antiperovskite CdCNi3: theory against experiment

Debye temperature. Experiment gives 352 K (cubic anti-perovskite). Calculations give 422.2 K with DFT (PBEsol) and 433 K with PET-OMAD-S (machine-learned potential).

Lattice constant a. In the lab it is 3.844 Å (powder) and 3.84 Å (powder). Calculations give 3.811 Å with DFT (PBEsol) and 3.861 Å with DFT (PBE).

Band gap. In the lab it is 0 eV (cubic anti-perovskite, a metal, no gap). Calculations give 0.00 eV with WC, 0.00 eV with revPBE, 0.00 eV with LAK, 0.00 eV with DFT (PBE), 0.00 eV with DFT-LDA, 0.00 eV with DFT (PBEsol), 0.00 eV with r2SCAN+rVV10, 0.00 eV with TPSS, 0.00 eV with optB88-vdW, 0.00 eV with DFT (r2SCAN) and 0.00 eV with AM05.